Simulation summary

hematophanite (Pb4Fe3O8Cl), at a pressure of 12 GPa by r2SCAN -> volume 13 Å³/atom; vs measured: Pb4Fe3O8Cl (P4mm) at ambient pressure: volume 14.70 Å³/atom (diffraction)
Fe4GaGe3 (R3, #146) by SevenNet-l3i5 (machine-learned potential) -> volume 13 Å³/atom
Hf2Se (P63/mmc) by PBEsol -> volume 20 Å³/atom
Zr8In4Cd3Ga (I4/mmm, #139) by PET-OMat-S (machine-learned potential) -> volume 22 Å³/atom
Mg2Sc2Pt3 (R-3m, #166) by r2SCAN -> volume 19 Å³/atom
CuSbF6 (Fm-3m, #225) by LDA -> volume 15 Å³/atom
Hf4PbC2As (P-6m2, #187) by PBEsol -> volume 16 Å³/atom
Ni2GaS3 (Cm), Imm2 order by PBEsol -> volume 17 Å³/atom
TiPt3Al5 (Imm2), +1% uniaxial strain along [100] by PBEsol -> volume 17 Å³/atom
SrPbH2O2ClBr (P3m1, #156) by MS1 -> volume 20 Å³/atom
Sr2In6Ga (P-3m1) by PBEsol -> volume 26 Å³/atom
BaCaSbH (P63mc, #186) by r2SCAN -> volume 33 Å³/atom
FeMnPt3Ni (P4mm, #99) by PBEsol (remark: not the ground state) -> volume 13 Å³/atom
NbAs2 (C2/m, #12), biaxial ε∥ = -3%, (100) plane by LDA -> volume 17 Å³/atom; vs measured: unstrained NbAs2 (C2/m): volume 18.01 Å³/atom (295 K, diffraction)
Zr8Ir5RhFe2 (Cm, #8) by PET-OMat-S (machine-learned potential) -> volume 18 Å³/atom
Cs2MnBr4 (I4/mmm, #139) by r2SCAN+rVV10 (remark: not the ground state) -> volume 36 Å³/atom; vs measured: Cs2MnBr4 (Pnma): volume 38.27 Å³/atom (diffraction)
W2O5 (C2/c), -3% biaxial strain in the (001) plane by HSE06 -> volume 11 Å³/atom
Ti2MoPd (P4/mmm, #123) by EAM (force field) -> volume 17 Å³/atom
RbCaSbBr6 (P312, #149) by AM05 -> volume 40 Å³/atom
A15 Nb3Sb, uniaxially strained by -1% along [001] by PBEsol -> volume 18 Å³/atom; vs measured: unstrained Nb3Sb (Pm-3n): volume 18.24 Å³/atom (diffraction)
Rh3Zn2In (P4/mmm, #123) by HSE06 -> volume 14 Å³/atom
MgZn3STe3 (Amm2) by r2SCAN -> volume 27 Å³/atom
In2Ga2AsSb3 (R-3m, #166) by r2SCAN+SOC -> volume 25 Å³/atom
Co2HfGe2 (I4/mmm, #139) by MS0 -> volume 14 Å³/atom
La3RhS2 (I4/mmm, #139) by r2SCAN+SOC -> volume 26 Å³/atom
C6H8As2O4 (P21/c, #14) by r2SCAN+D4 -> volume 11 Å³/atom
Sn3As4 (P-43m, #215), at a pressure of 2 GPa by LDA -> volume 25 Å³/atom
La3Pt2AuIn3 (P-62m, #189) by HSE06 -> volume 24 Å³/atom
Mn2CuGaN (P4/mmm, #123) by r2SCAN (remark: not the ground state) -> volume 12 Å³/atom
CaIrO3 (P6322, #182), biaxial ε∥ = +1%, (0001) plane by PBEsol -> volume 14 Å³/atom; vs measured: unstrained CaIrO3 (Cmcm): volume 11.34 Å³/atom (diffraction)
YC2 (C2/m, #12) by PBEsol -> volume 13 Å³/atom; vs measured: YC2 (I4/mmm): volume 13.95 Å³/atom (diffraction)
ZrSe3 (P21/m, #11), uniaxially strained by +0.8% along [001] by HSE06+D3 -> volume 24 Å³/atom; vs measured: unstrained ZrSe3 (P21/m): volume 23.74 Å³/atom (diffraction)